DFT results

We ran HSE06@PBE on GeSi₂N₄ [P2₁/m, #11] (biaxially strained by +2% in the (001) plane) and found that its calculated band gap is 5.2 eV.
When SnZrS2 [R-3m] (at 2 GPa) is calculated with LDA, the density of states within about 0.2 eV of the Fermi level is 0.540 states/eV per atom and the mean Fermi velocity is 5.669 10⁵ m/s.
When emplectite BiCuS₂ (biaxially strained by +3.6% in the (001) plane) is calculated with PBE (remark: doubtful: the gap is so narrow that the bands may be inverted), the electron effective mass is 0.34 electron masses.
Experimentally, TiO2 (P42/mnm) has a C44 of 124 GPa (rutile, 298 K), a Poisson's ratio of 0.276 (Hill average of measured elastic constants), a longitudinal speed of sound of 9.26 km/s (rutile, polycrystal, Hill average from single-crystal data), a transverse speed of sound of 5.04 km/s (rutile) and a Debye temperature of 781 K (rutile, from elastic constants, averaged acoustic velocities). When rutile (titanium dioxide) is calculated with PET-OMAD-S (machine-learned potential), the elastic constant C44 is 116.1 GPa, the Poisson's ratio (Hill average) is 0.325, the longitudinal speed of sound in a polycrystal is 8.820 km/s, the transverse speed of sound in a polycrystal is 4.496 km/s and the elastic Debye temperature is 689.0 K.
When Na2S [P63/mmc] is calculated with PBEsol+D3(BJ), the calculated band gap is 1.9 eV.
When ZnBeS₂ [R3m, #160] (biaxially strained by +2% in the (0001) plane) is calculated with PBE+U, the volume is 18 Å³ per atom.
We ran PBE+D3(BJ) on AlBNSb [Pmm2] and found that its density is 4.616 g/cm³, its mean distance to the nearest neighbour is 1.768 Å, its lattice constant a is 2.839 Å, its lattice constant b is 5.444 Å, its lattice constant c is 8.078 Å and its mean distance from the Sb site to its first shell of neighbours is 2.328 Å.
We ran PBEsol on AlRuCo₂ [Fm3̄m, #225] and found that its density of states within about 0.2 eV of the Fermi level is 0.782 states/eV per atom, its mean Fermi velocity is 2.907 10⁵ m/s, its spin polarisation near the Fermi level is -23.31 %, its largest spin moment on one atom is 1.462 μB, its Drude plasma energy (mean over directions) is 4.814 eV and its resistivity times mean free path, ρλ (mean over directions) is 8.776 10⁻¹⁶ Ω m².